{"compound": "BaSrPbSnO₆", "space_group": "P3m1", "method": "HSE06", "calculated E_g (direct) [eV]": 3.061}
{"compound": "WMoO₆", "system": "atomically thin sheet, -1% uniaxial strain in its plane, at right angles to a shortest lattice vector", "method": "HSE06@PBE", "calculated E_g (direct) [eV]": 3.565}
{"compound": "CsCdI₂Br", "space_group": "Pmmm", "method": "GGA-PBE", "calculated E_g (direct) [eV]": 1.451}
{"compound": "NaZn₂BO₃F₂", "space_group": "R32", "system": "at 5 GPa", "method": "r²SCAN", "calculated E_g (direct) [eV]": 4.148}
{"compound": "SnGeSi₂O₈", "space_group": "Pmmm", "method": "HSE06", "calculated E_g (direct) [eV]": 3.676}
{"compound": "TiGeSi₂N₄O₂", "space_group": "P1", "system": "+2% uniaxial strain along [010], other dimensions held", "method": "HSEsol", "calculated E_g (direct) [eV]": 4.072}
{"compound": "Ag₃AsO₃", "space_group": "R3c", "method": "PBE0@PBE", "calculated E_g (direct) [eV]": 3.982}
{"compound": "KAsO₂", "space_group": "Pbcm", "method": "PBE0@PBE", "calculated E_g (direct) [eV]": 5.903}
{"compound": "ZnSe", "space_group": "P6222", "method": "PBE+D3", "calculated E_g (direct) [eV]": 0.952, "lab value": "ZnSe (cubic, F-43m): band gap 2.67 eV (300 K)"}
{"compound": "CaLa₂S₄", "space_group": "I4̄2d", "method": "r²SCAN", "calculated E_g (direct) [eV]": 2.590, "lab value": "CaLa2S4 (Th3P4 type, I-43d): band gap 2.7 eV (powder)"}
{"compound": "Cd₄SeTe₃", "space_group": "P4̄m2", "method": "r²SCAN", "calculated E_g (direct) [eV]": 1.019}
{"compound": "BaBrI", "space_group": "F4̄3m", "method": "HSE06@PBE", "calculated E_g (direct) [eV]": 5.115, "lab value": "BaBrI (Pnma): optical gap 5.35 eV (exciton peak in VUV luminescence excitation spectrum)"}
{"compound": "LiNO₃", "space_group": "R3̄c", "method": "GGA-PBE", "calculated E_g (direct) [eV]": 3.173}
{"compound": "GeSiN₂O", "space_group": "P2₁", "system": "+2% uniaxial strain along [010], other dimensions held", "method": "GGA-PBEsol", "calculated E_g (direct) [eV]": 3.553}
{"compound": "Hf₂ZrO₆", "space_group": "I4/mmm", "system": "at 4 GPa", "method": "TASK", "calculated E_g (direct) [eV]": 4.956}
{"compound": "2H-AuAlO2", "space_group": "P63/mmc", "system": "+1% biaxial strain in the (0001) plane, other dimensions held", "method": "GGA-PBEsol", "calculated E_g (direct) [eV]": 1.821}
{"compound": "SbB₅N₆", "space_group": "Cm", "method": "HSE06@PBE", "calculated E_g (direct) [eV]": 4.275}
{"compound": "LiAgTaNbO₆", "space_group": "C2", "method": "GGA-PBE", "calculated E_g (direct) [eV]": 2.649}
{"compound": "CdMgSTe", "space_group": "R3m", "system": "+3% biaxial strain in the (10-10) plane, other dimensions held", "method": "GLLB-SC", "calculated E_g (direct) [eV]": 1.747}
{"compound": "HfSnO₄", "space_group": "P4/mmm", "method": "LDA", "calculated E_g (direct) [eV]": 0.733}
{"compound": "SbBr₃", "space_group": "R3̄", "method": "GW (G₀W₀@PBE)", "calculated E_g (direct) [eV]": 3.365}
{"compound": "Mo₄S₃Te₅", "space_group": "Pm", "system": "+1.5% biaxial strain in the (001) plane", "method": "PBE+rVV10L", "calculated E_g (direct) [eV]": 0.942}
{"compound": "antifluorite Rb₂Se", "system": "at 4 GPa", "method": "GW (G₀W₀@LDA)", "calculated E_g (direct) [eV]": 4.008}
{"compound": "InGa₅N₆", "space_group": "Cm", "system": "-1% biaxial strain in the (001) plane", "method": "GGA-PBEsol", "calculated E_g (direct) [eV]": 1.273}